First-principles data

HSE06@PBE predicts that a (0001) surface slab of silicon nitride (about 7 Å thick, with Sb for the outermost N) has an ionization potential (IP) of 5.7 eV. vdW-DF-cx predicts that a two-dimensional (2D) nanosheet of orthorhombic germanium monosulfide (1 layer) has an ionization potential (IP) of 5.1 eV. As measured, GeS (orthorhombic (GeS-type, Pnma)) has an ionisation energy of 5.7 eV (photoemission). PBEsol+D3 predicts that an orthorhombic barium disulfide(100) slab (space group Cmmm, orthorhombic) (4.3 Å film) has an ionization potential (IP) of 4.0 eV. DFT-r2SCAN gives a monoclinic scandia(100) slab (space group C2/m, monoclinic) (16.9 Å film) an ionization potential (IP) of 6.8 eV. DFT-PBEsol predicts that the neutral Sn vacancy (V_Sn) in a sheet of barium tetrafluorostannate (24-atom cell) (remark: doubtful) has an ionization potential (IP) of 5.6 eV. DFT (LDA) gives the (110) face of hawleyite (cadmium sulphide) (8.3 Å film) an ionization potential (IP) of 6.2 eV. When CdS (phase not stated) is measured, the ionisation energy is 6.7 eV (single crystal, (110) face, 1x1 surface). MS2 predicts that an orthorhombic SnHfO4(100) slab (space group Cmmm, orthorhombic) (10.2 Å film) has an ionization potential (IP) of 7.4 eV. DFT-PBEsol predicts that a rhombohedral AlScY2O6(11-20) slab (space group R-3, rhombohedral) (5.5 Å film) has an ionization potential (IP) of 6.1 eV.